DFT results

We ran SevenNet-0 (machine-learned potential) on Ag2PtGa (F-43m) and found that its mean atomic volume is 17 Å³ per atom.

When cubic CaSnO3 is calculated with PW91, the mean atomic volume is 13 Å³ per atom. As measured, it has a volume of 10.97 Å³/atom (diffraction).

When TiNbRuCo (P4mm) is calculated with PET-OMat-S (machine-learned potential), the mean atomic volume is 15 Å³ per atom.

When TiPtSiGe (Pmn21) (uniaxial [100] strain of +3%) is calculated with SCAN, the mean atomic volume is 16 Å³ per atom.